* CsCl-type RuAl: GGA-PBEsol DOS near E_F (about ±0.2 eV) 0.772 states/eV per atom, Fermi-surface average of v_F 5.696 10⁵ m/s, polycrystalline shear modulus in the Voigt-Reuss-Hill approximation 116.4 GPa, VRH-averaged elastic modulus E 296.8 GPa, elastic stiffness c11 342.2 GPa, elastic stiffness c12 159.2 GPa [lab value: shear modulus 106 GPa (polycrystal, experimental column of Table 8), Young's modulus 271 GPa (polycrystal, experimental column of Table 8)]
* LaAl2Ge2 (P-3m1): GGA-PBEsol ρλ figure of merit for c-axis transport 59.67 10⁻¹⁶ Ω m²
* Ta3Ni (Pm-3m): GGA-PBEsol theoretical density 15.62 g cm⁻³, average nearest-neighbor distance ⟨d_NN⟩ 2.828 angstrom, length of lattice vector a 3.999 angstrom, average of the 12 shortest interatomic distances from the Ta site 2.828 angstrom
* half-Heusler TiIrSb: HSE theoretical E_g^dir 2.606 eV [lab value: smallest direct gap 2.4 eV (powder, diffuse reflectance)]
* InGaN2 (P-4m2), +1.2% uniaxial deformation along [001]: GGA-PBEsol length of lattice vector a 3.319 angstrom, c-axis length 4.834 angstrom, theoretical density 6.626 g cm⁻³, average nearest-neighbor distance ⟨d_NN⟩ 2.015 angstrom, shortest bond length from Ga to its first coordination sphere 1.974 angstrom, maximum first-shell bond length around gallium 1.974 angstrom
* ScAg4 (I4/m): GGA-PBEsol (remark: without LO-TO splitting) highest optical phonon frequency at Γ 220 cm⁻¹
* rutile-type RuO2, -3% biaxial strain parallel to (001): PET-MAD-S 1.6 (machine-learned potential) cell volume per atom 10.0 Å³ per atom [lab value: unstrained RuO2 (P42/mnm): volume 10.45 Å³/atom (diffraction)]
* rock-salt BaO (Fm-3m): PET-OMAD-S (machine-learned potential) (remark: without LO-TO splitting) highest optical phonon frequency at Γ 85 cm⁻¹ [lab value: highest zone-centre phonon 146 cm⁻¹ (infrared TO mode)]
* Nb3Ag (Pm-3m): PET-OMat-S (machine-learned potential) cell volume per atom 18.2 Å³ per atom
* zinc-blende GaAs (F-43m), at 4 GPa: GGA-PBE theoretical E_g^dir 0.880 eV [lab value: GaAs (zincblende, F-43m) at ambient pressure: band gap 1.43 eV]
* LiZnP (F-43m): PET-OMat-S+D3(BJ) (machine-learned potential) (remark: without LO-TO splitting) highest optical phonon frequency at Γ 397 cm⁻¹ [lab value: highest zone-centre phonon 363 cm⁻¹ (Raman scattering)]
* BN (P63/mmc): rev-vdW-DF2 theoretical bandgap 1.51 eV [lab value: BN (hexagonal (α-BN), P63/mmc): band gap 6.0 eV (approximate)]